Simulation summary

* RbC2N3 (space group Pbcm): DFT (PBEsol) cell volume per atom 17.6 Å3/atom; vs measured: volume 18.06 Å³/atom (diffraction)
* Al-Cu compound AlCu (space group P-1): DFT (PBE) average DOS within approximately ±0.4 eV of the Fermi level 0.213 states/eV per atom
* Au3In (space group Pmmn): DFT (PBE) average DOS within approximately ±0.2 eV of the Fermi level 0.298 states/eV per atom
* orthorhombic CsPbBr3 (space group Pnma), (010) surface, 4.5 Å film: DFT-LDA (remark: doubtful: it includes the strain energy of another functional's geometry) surface energy per unit area 0.26 J m⁻²